First-principles data

IrAuAg2 (space group Pmm2) | PBE | lattice parameter a 2.833 angstrom | b-axis lattice constant 4.806 angstrom | unit-cell edge length c 4.945 angstrom
InSc3N4 (space group R-3m) | PBE | lattice parameter a 3.234 angstrom | unit-cell edge length c 31.39 angstrom | crystal density 5.354 g/cm3 | average nearest-neighbor distance 2.266 angstrom | minimum interatomic distance 2.246 angstrom
α-Si3N4 (space group P31c), silicon-site antimony (site 2 of 2), 1 in 12 | LDA | lattice parameter a 7.918 angstrom | unit-cell edge length c 5.628 angstrom | mean dopant-site bond length (CN = 4) 2.025 angstrom | per-atom volume change ΔV/V_0 4.753 %
GaSc2N3 (space group Cmc21), scandium-site cadmium, 1 in 12 | r2SCAN | lattice parameter a 10.71 angstrom | b-axis lattice constant 6.189 angstrom | unit-cell edge length c 4.635 angstrom | mean dopant-site bond length (CN = 5) 2.328 angstrom | per-atom volume change ΔV/V_0 1.172 %
rock-salt LiCl (space group Fm-3m), Se substituting for Cl, 1 in 27 | PBEsol | lattice parameter a 5.088 angstrom | mean dopant-site bond length (CN = 6) 2.627 angstrom | per-atom volume change ΔV/V_0 0.896 %
SnGe (space group F-43m), tin-site boron, 1 in 16 | PBEsol | lattice parameter a 6.015 angstrom | mean dopant-site bond length (CN = 4) 2.148 angstrom | per-atom volume change ΔV/V_0 -4.574 %
Al3YO6 (space group C2/m) | PBE | lattice parameter a 10.78 angstrom | b-axis lattice constant 3.287 angstrom | unit-cell edge length c 6.934 angstrom
Ge3Si (space group C2/m), silicon-site phosphorus, under +1% of biaxial strain in the (11-20) plane, 1 in 8 | LDA | lattice parameter a 6.866 angstrom | b-axis lattice constant 3.904 angstrom | unit-cell edge length c 13.07 angstrom | mean dopant-site bond length (CN = 4) 2.426 angstrom | per-atom volume change ΔV/V_0 -0.081 %
Pb, (0001) film, about 15 Å thick | PBEsol | lattice parameter a 3.441 angstrom | average nearest-neighbor distance 3.428 angstrom | thickness between the outermost atoms 11.51 angstrom
Mg2GeSiO6 (space group R3) | PBEsol | lattice parameter a 4.860 angstrom | unit-cell edge length c 13.63 angstrom
15R-ZnS | PBEsol | lattice parameter a 3.785 angstrom | unit-cell edge length c 46.45 angstrom | crystal density 4.210 g/cm3 | average nearest-neighbor distance 2.319 angstrom | minimum interatomic distance 2.318 angstrom; vs measured: a = 3.82, c = 46.8 Å (15R, hexagonal axes); ZnS (phase not stated): density = 4 g/cm³ (powder, typical pigment grade)
Al2S3 (space group Cc), I substituting for S (site 3 of 3), 1 in 18 | PBE | lattice parameter a 11.57 angstrom | b-axis lattice constant 6.643 angstrom | unit-cell edge length c 7.051 angstrom | mean dopant-site bond length (CN = 2) 2.756 angstrom | per-atom volume change ΔV/V_0 4.234 %
hcp Cu | r2SCAN | lattice parameter a 2.534 angstrom | unit-cell edge length c 4.135 angstrom | crystal density 9.182 g/cm3 | average nearest-neighbor distance 2.532 angstrom | minimum interatomic distance 2.532 angstrom; vs measured: Cu (fcc, Fm-3m): density = 8.94 g/cm³
LaTeCl (space group Pnma) | r2SCAN | lattice parameter a 8.000 angstrom | b-axis lattice constant 4.540 angstrom | unit-cell edge length c 9.466 angstrom; vs measured: a = 7.952, b = 4.508, c = 9.404 Å (X-ray diffraction, on the paper's own axes)
C (space group I41/amd), substitutional nitrogen atom, under -1% of biaxial strain in the (001) plane, 1 in 32 | PBEsol | lattice parameter a 2.490 angstrom | unit-cell edge length c 3.581 angstrom | mean dopant-site bond length (CN = 4) 1.574 angstrom | per-atom volume change ΔV/V_0 0.415 %
In4Se3S (space group P3m1) | PBE+D3(BJ) | lattice parameter a 3.982 angstrom | unit-cell edge length c 16.56 angstrom